Computed values

Mg5ZnS6 [C2/m]
functional: DFT-HSE06
theoretical width of the largest electronic gap close to E_F: 2.905 eV
theoretical energy gap between occupied and unoccupied states: 2.905 eV

Ge3N4 [P31c], neutral Ge vacancy (site 2 of 2), 28-atom cell
functional: DFT-PBE
remark: doubtful: the moment doesn't fit the electron count, so bands are partly filled on this k-mesh
theoretical width of the largest electronic gap close to E_F: 1.033 eV
theoretical energy gap between occupied and unoccupied states: 0.000 eV

ordered Pb2ZnSe0.5Te2.5 [Pm], phosphorus substitutional on tellurium (site 4 of 5), doped with 10% phosphorus
functional: HSE03
theoretical width of the largest electronic gap close to E_F: 0.514 eV
theoretical energy gap between occupied and unoccupied states: 0.000 eV

ordered WSSe0.75Te0.25 [Pm], chromium substitutional on tungsten (site 2 of 4), doped with 12.5% chromium
functional: rev-vdW-DF2
theoretical width of the largest electronic gap close to E_F: 0.612 eV
theoretical energy gap between occupied and unoccupied states: 0.612 eV

ordered Ge1.5Si1.5N4 [Pm], aluminum substitutional on germanium (site 2 of 3), 1 in every 6 substituted
functional: DFT-PBEsol
remark: doubtful: the moment doesn't fit the electron count, so bands are partly filled on this k-mesh
theoretical width of the largest electronic gap close to E_F: 3.289 eV
theoretical energy gap between occupied and unoccupied states: 0.000 eV

NbTaO5 [Immm], neutral missing oxygen atom (site 1 of 5), 42-atom supercell
functional: HSEsol
remark: doubtful: the moment doesn't fit the electron count, so bands are partly filled on this k-mesh
theoretical width of the largest electronic gap close to E_F: 3.001 eV
theoretical energy gap between occupied and unoccupied states: 0.000 eV
net spin magnetic moment per cell: 1.51 μB
largest local spin magnetic moment μ_spin: 0.201 μB

InBr [Cmcm]
functional: rev-vdW-DF2
theoretical width of the largest electronic gap close to E_F: 1.109 eV
theoretical energy gap between occupied and unoccupied states: 1.109 eV
experimental value: band gap = 2.13 eV (single crystal, 2 K, wavelength-modulated absorption)

ordered SnS1.75Se0.25 [R3m], gallium substitutional on tin (next to 6 S), 1 in every 8 substituted
functional: PBE+D3(BJ)
remark: doubtful
theoretical width of the largest electronic gap close to E_F: 0.900 eV